Simulation summary

Within HSE06, CGePb2 (#186) is found to have an average volume per atom of 24.7 Å^3/atom.

Within PBEsol+D3, KMg4Bi3 (R-3m) is found to have an average volume per atom of 30.8 Å^3/atom.

Within PET-OMat-S (machine-learned potential), HfMo3N4 (#221) is found to have an isotropic aggregate V_P of 6.782 km s⁻¹, an aggregate shear-wave velocity V_S of 3.288 km s⁻¹ and a Debye temperature derived from elastic moduli of 501.6 K.

alpha-B (+1.2% (0001) biaxial strain) was studied in r²SCAN+D4, where its average volume per atom equals 7.3 Å^3/atom. Experimentally, unstrained B (R-3m) has a volume of 7.32 Å³/atom (diffraction).

Within CHGNet 0.3.0 (machine-learned potential), CrB-type BTa (+0.75% [001] uniaxial strain) is found to have an average volume per atom of 11.3 Å^3/atom. Experimentally, unstrained BTa (Cmcm) has a volume of 11.21 Å³/atom (diffraction).

Ag2CaGeCl6 (R3) was studied in r2SCAN, where its theoretical VBM–CBM gap equals 3.58 eV.

Within PBEsol, GaLiPdZr (#119) (remark: doubtful) is found to have a one-third of the trace of the high-frequency dielectric tensor of 20.56 and an orientationally averaged refractive index in the long-wavelength limit of 4.534.

Within PBEsol, IrMoNbRu (#47) (at the lattice parameters of NbRuIrCo) is found to have a DOS within ~0.2 eV of E_F of 0.906 states/eV per atom, a Fermi velocity averaged over the Fermi surface of 6.006 10⁵ m/s, a polarization-averaged intraband plasma energy of 8.938 eV and a bulk resistivity × MFP, directional mean of 4.377 10⁻¹⁶ Ω m².

CdPt3 (#187) was studied in HSE06, where its theoretical VBM–CBM gap equals 0.00 eV.

N2Na2Si (#12) (at the lattice parameters of Na2CN2) was studied in r2SCAN, where its static k value equals 58.0.

Within PBEsol, ordered SrS0.5Se0.5 (#160) (remark: without LO-TO splitting) is found to have a highest optical phonon frequency at Γ of 222 cm⁻¹.

Within HSE06, CaO3Sr2 (#164) is found to have a unit cell dimension a of 3.559 Å, a lattice constant c of 8.739 Å, a mass per unit volume of 4.561 g/cm^3, an average nearest-neighbor distance ⟨d_NN⟩ of 2.505 Å and an avg. distance from Ca to its 6 NNs of 2.460 Å.